We ran DFT (PBE) on NbSiC₂ (No. 156) ((112̄0) biaxial strain, ε = -1.2%) and found that its a is 3.197 Å, its lattice parameter c is 10.89 Å, its density is 4.946 g cm⁻³, its mean nearest-neighbour distance is 1.960 Å, its shortest bond length from Nb to its first coordination sphere is 2.019 Å and its longest Nb–X distance (X = first-shell neighbor) is 2.170 Å. We ran DFT (PBEsol) on In₄NPAs₂ (No. 160) and found that its V/N is 24.1 Å³/atom. We ran r2SCAN meta-GGA on Co₂RuO₄ (No. 74) and found that its net magnetization is 0.38 Bohr magnetons per atom. When AlBN2 (Imm2) (+1.6% uniaxial strain along [010], other dimensions held) is calculated with PBE+D3(BJ), the energy relative to the unstrained structure is 0.272 meV per atom and the uniaxial normal stress (compression negative) is 0.551 GPa. When YCo5 (P6/mmm) is calculated with PET-OMat-S (machine-learned potential), the V/N is 13.7 Å³/atom. As measured, it has a volume of 13.88 Å³/atom (diffraction). When Mg₄SnSiO₈ (No. 10) (under 3 GPa) is calculated with DFT (PBE), the electron effective mass m* is 0.36 m_e. We ran PET-OMat-S (machine-learned potential) on PbSn₉ (No. 5) (remark: without LO-TO splitting) and found that its highest phonon wavenumber at q = 0 (without LO–TO splitting) is 121 cm⁻¹. When Mg₂SnSiO₆ (No. 146) is calculated with PBE+U, the V/N is 10.3 Å³/atom.